CsAg5Te3 (P42/mnm): calculated and measured properties

Lattice constant a
- calculated, HSE06: 14.89 Å
- calculated, revPBE+D3: 14.43 Å
- calculated, optB88-vdW: 14.74 Å
- calculated, PBE: 14.89 Å
- calculated, LDA: 14.27 Å
- calculated, PBEsol: 14.48 Å
- calculated, B3LYP: 15.37 Å
- calculated, PBE0: 14.87 Å
- calculated, BEEF-vdW: 15.08 Å
- calculated, RPBE: 15.28 Å
- calculated, LAK: 15.2 Å
- calculated, r2SCAN: 14.79 Å
- calculated, r2SCANh: 14.81 Å
- calculated, rev-vdW-DF2: 14.64 Å
- experiment: 14.67 Å
- experiment: 14.672 Å (diffraction)

Lattice constant c
- calculated, r2SCAN+rVV10: 4.547 Å
- calculated, PBEsol: 4.494 Å
- calculated, LDA: 4.421 Å
- calculated, rVV10: 4.635 Å
- calculated, B3LYP: 4.848 Å
- calculated, MS2: 4.506 Å
- calculated, HSE06+D3: 4.48 Å
- calculated, PBE0: 4.639 Å
- calculated, HSE06: 4.645 Å
- calculated, PBE: 4.644 Å
- calculated, r2SCAN0: 4.619 Å
- calculated, revPBE: 4.74 Å
- calculated, BEEF-vdW: 4.715 Å
- calculated, r2SCAN: 4.604 Å
- experiment: 4.6 Å

Volume
- calculated, rev-vdW-DF2: 27.14 Å³/atom
- calculated, LDA: 24.99 Å³/atom
- calculated, PBE0: 28.51 Å³/atom
- calculated, AM05: 26.73 Å³/atom
- calculated, PBE+D3: 26.45 Å³/atom
- calculated, vdW-DF3-opt2: 26.9 Å³/atom
- calculated, rVV10: 28.32 Å³/atom
- calculated, PBEsol: 26.19 Å³/atom
- calculated, PBE: 28.6 Å³/atom
- calculated, revPBE: 30.29 Å³/atom
- calculated, r2SCAN: 27.97 Å³/atom
- calculated, RPBE: 30.98 Å³/atom
- calculated, BEEF-vdW: 29.8 Å³/atom
- calculated, HSE06: 28.59 Å³/atom
- experiment: 27.51 Å³/atom (diffraction)